- MgZnO$_2$ [P3m1, #156], (0001) biaxial strain, ε = +1.6%: PET-OMat-S+D3(BJ) (machine-learned potential) energy difference ΔE with respect to the unstrained lattice 3.271 meV per atom, average in-plane stress (tensile positive) 2.668 GPa
- TiHfCN [R3m, #160], +2.25% shear, axes [1$\bar{1}$00] and [0001]: WC density of electronic states g(E) within roughly 0.2 eV on either side of the Fermi level 0.299 states/eV per atom, avg. Fermi velocity v$_F$ 6.660 10⁵ m/s, energy difference ΔE with respect to the unstrained lattice 3.481 meV per atom, shear stress τ 4.554 GPa
- InGa$_3$N$_4$ [Pm, #6], uniaxial [010] strain of +2%, laterally clamped: PBE (remark: doubtful) ε(0) 13.7
- Pb$_6$SSe$_3$Te$_2$ [Pm, #6]: PET-OMAD-S (machine-learned potential) formation enthalpy -0.47 eV atom⁻¹
- Nb3MoRu5Co3 [Pmm2], +2% uniaxial strain along [001]: WC density of electronic states g(E) within roughly 0.4 eV on either side of the Fermi level 1.065 states/eV per atom
- NaScHf$_2$O$_6$ [I$\bar{4}$2m, #121]: PBE directional harmonic mean hole mass ⟨1/m$_h$*⟩⁻¹ 1.250 m₀
- ZrMg [Pm-3m]: PBEsol average volume per atom 21.2 Å³/atom
- InGa$_3$O$_6$ [R3, #146], +1.2% [0001] uniaxial strain: PBE+D3(BJ) average volume per atom 10.8 Å³/atom
- KYTi$_2$O$_6$ [P4/mmm, #123], under an applied pressure of 1.5 GPa: MACE-MPA-0 (machine-learned potential) average volume per atom 11.7 Å³/atom
- HfWO$_4$ [Pc, #7], (100) biaxial strain, ε = -1.5%: PBE (remark: doubtful: the gap is so narrow that the bands may be crossed or inverted) calculated bandgap 0.07 eV
- GeSiN$_2$O [Cc, #9]: PBEsol CBM effective mass 0.43 m₀
- perovskite KZnF3 [Pm-3m], +2% uniaxial strain along [001], other dimensions held: rSCAN calculated bandgap 4.72 eV
- Ag$_2$MnFeF$_7$ [Imma, #74]: PBE+U average volume per atom 14.7 Å³/atom
- Ta$_2$Nb$_2$AsP$_3$ [Cm, #8], (010) biaxial strain, ε = +2.4%: optB88-vdW density of electronic states g(E) within roughly 0.2 eV on either side of the Fermi level 0.144 states/eV per atom, energy difference ΔE with respect to the unstrained lattice 17.69 meV per atom, average in-plane stress (tensile positive) 6.963 GPa
- hexagonal delafossite YCuO$_2$, under an applied pressure of 9 GPa: PBE length of lattice vector a 3.450 angstrom, c-axis lattice parameter 11.33 angstrom, density ρ 5.247 g/cm3, avg. NN distance r$_{NN}$ 1.913 angstrom, shortest O–X distance (X in the first shell) 1.803 angstrom, first-shell O bond distance (max.) 1.803 angstrom; vs expt.: YCuO2 (P63/mmc) at ambient pressure: a = 3.522, c = 11.42 Å (powder)
- AuAg$_3$In [R3m, #160], (0001) biaxial strain, ε = -0.75%: PBEsol (remark: doubtful) density of electronic states g(E) within roughly 0.2 eV on either side of the Fermi level 0.324 states/eV per atom, energy difference ΔE with respect to the unstrained lattice 0.905 meV per atom
- CuInAl$_4$S$_8$ [R3m, #160], (11$\bar{2}$0) biaxial strain, ε = -1.5%: SevenNet-0 (machine-learned potential) energy difference ΔE with respect to the unstrained lattice 4.045 meV per atom, average in-plane stress (tensile positive) -2.327 GPa
- Ti$_2$CN [P4/mmm, #123]: r2SCAN density of electronic states g(E) within roughly 0.2 eV on either side of the Fermi level 0.303 states/eV per atom, avg. Fermi velocity v$_F$ 6.289 10⁵ m/s
- ScTlMo$_2$O$_8$ [P$\bar{3}$m1, #164], uniaxial [0001] strain of +2.4%, laterally clamped: PBEsol (remark: doubtful) directional harmonic mean hole mass ⟨1/m$_h$*⟩⁻¹ 2.551 m₀
- W2MoO9 [P4/mmm]: PET-OMat-S (machine-learned potential) second-order elastic constant C$_{44}$ 73.82 GPa
- Li2PbHfSe4 [Pmm2], at 3 GPa: HSE06@PBE calculated E$_g$ (direct) 1.079 eV
- platinum monogermanide (PtGe) [Pnma, #62], cell parameters taken from NiGe: PET-OMat-S (machine-learned potential) (remark: without LO-TO splitting) highest-frequency Γ mode without LO–TO splitting 323 cm-1
- Bi3InS3Se3 [R3m], +2% biaxial strain in the (001) plane: PET-MAD-S 1.6+D3(BJ) (machine-learned potential) average volume per atom 26.9 Å³/atom
- γ-nickel: WC magnetization M 0.64 μB/atom; vs expt.: saturation moment per atom 0.6 μB (fcc)
- NbWTe4, sheet: r2SCAN WF 5.05 eV
- BeCdNCl [P3m1, #156], under an applied pressure of 5 GPa: HSE06 calculated bandgap 1.56 eV
- ω-titanium, (11$\bar{2}$0) biaxial strain, ε = +0.8%: LDA lowest q = 0 optical phonon frequency ν$_{opt}$ (minus sign if imaginary) 131.4 cm-1
- GaAl$_2$InO$_6$ [Cm, #8], (001) biaxial strain, ε = +2%: PBE length of lattice vector a 12.50 angstrom, lattice parameter b 3.116 angstrom, c-axis lattice parameter 5.978 angstrom, density ρ 4.950 g/cm3, avg. NN distance r$_{NN}$ 1.898 angstrom, shortest Al–X distance (X in the first shell) 1.800 angstrom
- Co$_2$CuAl [P4/mmm, #123]: PET-OMat-S (machine-learned potential) Hill-averaged shear modulus G$_H$ 73.41 GPa, isotropic Young's modulus in the Voigt–Reuss–Hill (VRH) scheme 192.0 GPa, Poisson's ratio (Voigt–Reuss–Hill average) 0.307, longitudinal acoustic velocity (polycrystalline average) 5.909 km/s, isotropic aggregate V$_S$ 3.115 km/s, θ$_D$ from the mean sound velocity 460.2 K
- Li$_4$NbCo$_3$O$_8$ [R$\bar{3}$m, #166]: PBE+U calculated bandgap 0.15 eV
- CaMn$_2$Sb$_2$ [P$\bar{3}$m1, #164], under an applied pressure of 4 GPa: SevenNet-l3i5 (machine-learned potential) average volume per atom 21.1 Å³/atom
- CdZn$_2$SSe$_2$ [Cm, #8], -1% [100] uniaxial strain: PBE calculated E$_g$ (direct) 0.998 eV